revPBE run on PbSrTi2O6 [Fm-3m] (remark: doubtful) finished: directionally averaged hole effective mass (harmonic mean) = 1.405 m0
PBEsol run on CuGaO2 [Cmc2_1] finished: volume per atom = 11.3 Å3/atom; vs observed: CuGaO2 (R-3m): volume = 11.32 Å³/atom (diffraction)
mBJ run on Sn2GeSiO8 [Cmm2], -3.6% biaxial strain in the (010) plane finished: calculated Eg^dir = 3.831 eV
r2SCAN run on Hf2Al3C4 [P6_3/mmc] finished: volume per atom = 11.7 Å3/atom